YTi2 [R-3m] was studied in DFT-PBEsol, where its lowest optical phonon at the zone centre (negative if imaginary) equals 80.31 cm⁻¹.
Within DFT-r2SCAN, TiFeCoAl [F-43m] is found to have a shear modulus (Hill average) of 148.7 GPa, a Young's modulus (Hill average) of 359.9 GPa, an elastic constant C11 of 406.4 GPa, an elastic constant C12 of 107.7 GPa and an elastic constant C44 of 148.2 GPa.
MnPd₂Pb [Fm3̄m] (+1.2% (001) biaxial strain) was studied in DFT-r2SCAN, where its density of states within about 0.2 eV of the Fermi level equals 0.442 states/eV per atom, its mean Fermi velocity equals 7.219 10⁵ m/s, its spin polarisation near the Fermi level equals 1.20 %, its largest spin moment on one atom equals 4.379 μB, its energy relative to the unstrained cell equals 0.055 meV/atom and its mean in-plane stress, positive in tension equals 0.334 GPa.
LiGaSn [Fmmm] was studied in PET-OMat-S (machine-learned potential), where its shear modulus (Hill average) equals 17.88 GPa, its Young's modulus (Hill average) equals 45.74 GPa, its Poisson's ratio (Hill average) equals 0.279, its longitudinal speed of sound in a polycrystal equals 3.480 km/s, its transverse speed of sound in a polycrystal equals 1.927 km/s and its elastic Debye temperature equals 226.5 K.
Within DFT-PBEsol, Sc3HfGa2C2 [P3m1] is found to have a bulk modulus of 106 GPa.
BaSrAuSb [F4̄3m] was studied in MS2, where its volume equals 32 Å³/atom.
C40 NbSi2 [P6422] was studied in DFT-r2SCAN, where its volume equals 15 Å³/atom. Experimentally, NbSi2 (P6422) has a volume of 14.60 Å³/atom (diffraction).
NaRb₂TlCl₆ [R3̄] was studied in DFT-HSE06, where its theoretical band gap equals 3.4 eV.